First-principles data

GGA-PBE gives CrB-type SrSi a volume of 27.8 Å³ per atom. In experiments on it, the volume is 27.64 Å³/atom (diffraction).
GGA-PBEsol gives a (100)-oriented MoRuGe2 surface (space group P21, monoclinic) (4.9 Å thick) (remark: doubtful) a density of states within about 0.2 eV of the Fermi level of 0.331 states/eV per atom.
GGA-PBEsol gives the (001) surface of Ni (space group Fm-3m) (8.7 Å film) a mean distance to the nearest neighbour of 2.414 Å, a distance between the film's outermost nuclei of 6.830 Å and a shortest distance between two atoms of 2.405 Å.
SevenNet-l3i5+D3(BJ) (machine-learned potential) gives Mg5Zn3S6SeTe (space group Cm, monoclinic) a bulk modulus of 59 GPa.